{"compound": "thortveitite-type manganese(II) pyrophosphate", "system": "(100) in-plane biaxial strain of +1%, no out-of-plane cell relaxation", "method": "AM05", "magnetic moment [μB/atom]": 0.91}
{"compound": "Mn2O8SSe", "space_group": "Amm2, orthorhombic", "system": "(001)-plane biaxial strain: +1%", "method": "PBE+U", "magnetic moment [μB/atom]": 0.83}
{"compound": "La4FeCuO8", "space_group": "Cmmm", "method": "PBE", "magnetic moment [μB/atom]": 0.21}
{"compound": "CoIr", "space_group": "R-3m, rhombohedral", "system": "(0001)-plane biaxial strain: -1.6%", "method": "WC", "magnetic moment [μB/atom]": 0.00}
{"compound": "O5VW", "space_group": "Pmn2_1, orthorhombic", "system": "(001)-plane biaxial strain: +1.2%", "method": "LAK", "magnetic moment [μB/atom]": 0.14}
{"compound": "Co6PtPd", "space_group": "P4/mmm", "system": "on the lattice of Co6PtNi", "method": "LDA", "magnetic moment [μB/atom]": 1.25}
{"compound": "Ti2CrN3", "space_group": "P-3m1", "system": "on the lattice of Ti2MoN3", "method": "WC", "magnetic moment [μB/atom]": 0.38}
{"compound": "cobalt chromite (CoCr2O4)", "space_group": "F-43m, cubic", "system": "(111)-plane biaxial strain: -2.25%", "method": "PBE", "magnetic moment [μB/atom]": 0.86, "observed": "unstrained CoCr2O4 (phase not stated): saturation moment per atom = 0.0257 μB (4.2 K, measured at 10 kOe)"}
{"compound": "Se4SnV", "system": "2D sheet, biaxial in-plane strain ε = +0.8%", "method": "PBEsol", "remark": "doubtful", "magnetic moment [μB/atom]": 0.13}
{"compound": "CrGeTe3", "system": "2D sheet, biaxial in-plane strain ε = +1.6%", "method": "PBEsol", "magnetic moment [μB/atom]": 0.60}
{"compound": "Co8Nb3Ta", "space_group": "P3m1, trigonal", "system": "antiferromagnetic order between adjacent (11-20) planes", "method": "vdW-DF", "remark": "doubtful", "magnetic moment [μB/atom]": 0.00}
{"compound": "Cl4Cr4OSe3", "space_group": "Pmm2, orthorhombic", "method": "HSEsol", "magnetic moment [μB/atom]": 1.01}
{"compound": "F4Li2Mn", "space_group": "Cmmm, orthorhombic", "system": "(001)-plane biaxial strain: -1%", "method": "PBE+U", "magnetic moment [μB/atom]": 0.71}
{"compound": "Hf2N3V", "space_group": "I4/mmm, tetragonal", "method": "PBEsol", "magnetic moment [μB/atom]": 0.15}
{"compound": "MnNaP", "space_group": "P4/nmm, tetragonal", "system": "(100)-plane biaxial strain: -0.5%", "method": "PBEsol", "magnetic moment [μB/atom]": 0.42}
{"compound": "CCrNNb", "space_group": "R3m, rhombohedral", "method": "optB88-vdW", "magnetic moment [μB/atom]": 0.46}
{"compound": "AlFeLa2O6", "space_group": "Fm-3m, cubic", "system": "external pressure of 12 GPa", "method": "LAK", "remark": "doubtful: the run may have ended in a false, metastable or unconverged electronic or spin state", "magnetic moment [μB/atom]": 0.10}
{"compound": "Co5Na2O14Si4", "space_group": "P-1, triclinic", "method": "PBE+U", "magnetic moment [μB/atom]": 0.12}
{"compound": "L10 NiFe", "space_group": "P4/mmm", "system": "+1.5% biaxial strain in the (100) plane", "method": "r2SCAN", "magnetic moment [μB/atom]": 1.74, "observed": "unstrained Fe0.5Ni0.5 (alloy, Fm-3m): saturation moment per atom = 1.69 μB (experimental value quoted from Swartzendruber et al.)"}
{"compound": "O2SeV2", "space_group": "I4_1md, tetragonal", "system": "external pressure of 1.5 GPa", "method": "PBEsol", "magnetic moment [μB/atom]": 0.46}
{"compound": "MnS4Ti", "space_group": "P2_1/c, monoclinic", "method": "SCAN", "magnetic moment [μB/atom]": 0.52}
{"compound": "manganese gallium nitride (Mn3GaN)", "space_group": "Pm-3m, cubic", "method": "LAK", "magnetic moment [μB/atom]": 2.26}
{"compound": "Cr3N8Nb2Zr3", "space_group": "Pm, monoclinic", "system": "in the Ti3Nb2Cr3N8 lattice", "method": "r2SCAN", "magnetic moment [μB/atom]": 0.41}
{"compound": "Cr3Sc2Si5", "space_group": "Ibam, orthorhombic", "method": "PBE", "magnetic moment [μB/atom]": 0.00}